{"compound": "In8Sn3Bi2 intermetallic", "space_group": "C2/m", "method": "r2SCAN", "Bader volume averaged over In sites [Å³]": 26.8, "Bader volume averaged over Sn sites [Å³]": 28.9, "Bader volume averaged over Bi sites [Å³]": 35.2}
{"compound": "Sc3Pd4Ge2Si2", "space_group": "Immm", "method": "r2SCAN", "electron occupation of the 4p subshell per germanium atom": 3.2, "centre of gravity of the occupied Ge 4p states with respect to the Fermi energy [eV]": -2.97, "electron occupation of the 3p subshell per silicon atom": 3.0, "centre of gravity of the occupied Si 3p states with respect to the Fermi energy [eV]": -3.79}
{"compound": "scandium nickel gold carbide Sc2NiAuC", "space_group": "P4/mmm", "method": "r2SCAN", "ΔH_f [eV atom⁻¹]": -0.64}
{"compound": "Sc5RhZn4", "space_group": "P4/mmm", "method": "r2SCAN", "reflectance at a wavelength of 450 nm [%]": 43, "reflectance at a wavelength of 550 nm [%]": 46, "reflectance at a wavelength of 633 nm [%]": 49, "reflectance at a wavelength of 650 nm [%]": 50}
{"compound": "Hf2Cr3Si", "space_group": "P63/mmc", "method": "r2SCAN", "lightness (L*)": 81, "CIE a*": -1, "CIELAB b*": 4, "CIELAB chroma C*": 4}
{"compound": "La3NiSn intermetallic", "space_group": "P63/mmc", "method": "r2SCAN", "La 5d PDOS at E_F (states/eV/La atom)": 1.29, "La 4f PDOS at E_F (states/eV/La atom)": 0.17, "Ni 3d PDOS at E_F (states/eV/Ni atom)": 0.68, "Sn 5s PDOS at E_F (states/eV/Sn atom)": 0.046, "Sn 5p PDOS at E_F (states/eV/Sn atom)": 0.38}
{"compound": "RhPdAl2", "space_group": "P4/mmm", "method": "r2SCAN", "electron occupation of the 4d subshell per rhodium atom": 8.5, "centre of gravity of the occupied Rh 4d states with respect to the Fermi energy [eV]": -3.46, "electron occupation of the 4d subshell per palladium atom": 9.4, "centre of gravity of the occupied Pd 4d states with respect to the Fermi energy [eV]": -4.23, "electron occupation of the 3p subshell per aluminum atom": 2.1, "centre of gravity of the occupied Al 3p states with respect to the Fermi energy [eV]": -4.62}
{"compound": "CaZn4Ga3 intermetallic", "space_group": "P4/mmm", "method": "r2SCAN", "hyperbolic window width [eV]": 0.00, "average interband dielectric loss factor ε″ over the 800–2500 nm band": 33}
{"compound": "La3SbPO", "space_group": "P21/m", "method": "r2SCAN+rVV10", "small-sphere absorption in water over the 400–700 nm range [μm²/μm³]": 11, "small-sphere absorption in water over the 700–1350 nm range [μm²/μm³]": 6.9}
{"compound": "scandium magnesium tin carbide ScMg2SnC", "space_group": "P4/mmm", "method": "r2SCAN", "Sc 3d PDOS at E_F (states/eV/Sc atom)": 0.42, "Sn 5s PDOS at E_F (states/eV/Sn atom)": 0.014, "Sn 5p PDOS at E_F (states/eV/Sn atom)": 1.00, "C 2p PDOS at E_F (states/eV/C atom)": 0.70}
{"compound": "Sc2P3N7", "space_group": "P-421m", "method": "r2SCAN", "electron band mass [m0]": 1.30}
{"compound": "lithium thallium tin sulfide LiTlSnS2", "space_group": "C2/m", "method": "r2SCAN+rVV10", "lithium electric field gradient (V_zz) [×10²¹ V/m²]": 0.035, "EFG asymmetry parameter η at the Li site": 0.61, "abs(C_Q) for Li [MHz]": 0.034, "frequency of the uppermost Li NQR line [MHz]": 0.018, "thallium electric field gradient (V_zz) [×10²¹ V/m²]": -10.2, "EFG asymmetry parameter η at the Tl site": 0.84}
{"compound": "CaHf(BO3)2", "space_group": "R-3", "method": "r2SCAN + spin-orbit coupling", "valence-band spin splitting Δ_v [meV]": 0.00, "spin-splitting coefficient α_VB [eV Å]": 0.00, "conduction-electron spin splitting [meV]": 0.00, "conduction-band spin-splitting coefficient α [eV Å]": 0.00}
{"compound": "Sc2RuZn4", "space_group": "P4/nmm", "method": "r2SCAN", "unscreened Drude plasma energy [eV]": 1.83, "minimum unscreened plasma energy over polarizations [eV]": 1.72, "first (lowest) plasmon energy [eV]": 14.57, "total solar absorptance of an opaque surface [%]": 43, "light transmittance τ_v of a 10 nm layer [%]": 19, "hyperbolic window width [eV]": 0.00}
{"compound": "Ho2Si2O7", "space_group": "P-1", "method": "r2SCAN", "volume [Å³ per atom]": 11.8, "measured": "volume 11.91 Å³/atom (diffraction)"}
{"compound": "Zn4AsNI2", "space_group": "I-4", "method": "r2SCAN", "electron band mass [m0]": 0.17}
{"compound": "bismuth copper fluoride BiCuF6", "space_group": "C2/m", "method": "r2SCAN+rVV10", "valence-band density-of-states effective mass [m0]": 7.0, "N_v at 300 K [cm^-3]": 4.6e+20, "separation of the two highest valence bands in the VBM spin channel [eV]": 0.29}
{"compound": "thorium ruthenium selenide Th2RuSe", "space_group": "R-3m", "method": "r2SCAN+rVV10", "ΔH_f [eV atom⁻¹]": -1.19}
{"compound": "silver gold antimonide Ag4Au4Sb", "space_group": "I4/mmm", "method": "r2SCAN", "optical dielectric constant (real part, 633 nm)": -17, "ε_2 at 633 nm": 18}
{"compound": "C12H11NO3S2", "space_group": "P-1", "method": "HSE06", "calculated electronic band gap [eV]": 1.77}
{"compound": "HfMnCo2Ir2Al2", "space_group": "P-4m2", "method": "r2SCAN", "second-order elastic constant C11 [GPa]": 347, "second-order elastic constant C12 [GPa]": 91.5, "second-order elastic constant C13 [GPa]": 159, "second-order elastic constant C33 [GPa]": 292, "second-order elastic constant C44 [GPa]": 132, "second-order elastic constant C66 [GPa]": 69.0}
{"compound": "Mg2NbPd3 intermetallic", "space_group": "P4/mmm", "method": "r2SCAN", "mean Bader charge on magnesium atoms [e]": 1.57, "mean Bader charge on niobium atoms [e]": 1.01, "mean Bader charge on palladium atoms [e]": -1.38}
{"compound": "Ca3Cu4Zn4 intermetallic", "space_group": "I-43m", "method": "r2SCAN", "second-order elastic constant C11 [GPa]": 110, "second-order elastic constant C12 [GPa]": 45.6, "second-order elastic constant C44 [GPa]": 25.0}
{"compound": "rubidium gold fluoride RbAu2F8", "space_group": "P-1", "method": "r2SCAN", "volume [Å³ per atom]": 15.9}